wurtzite CdS [P63mc], +3% biaxial strain in the (0001) plane, other dimensions held
functional: Stillinger-Weber (force field)
remark: without LO-TO splitting
maximum zone-center phonon frequency (no LO-TO splitting): 364 cm^-1
lab value: CdS (F-43m): highest zone-centre phonon = 246 cm⁻¹ (film, 4.1 nm, 100 K, in situ resonant Raman)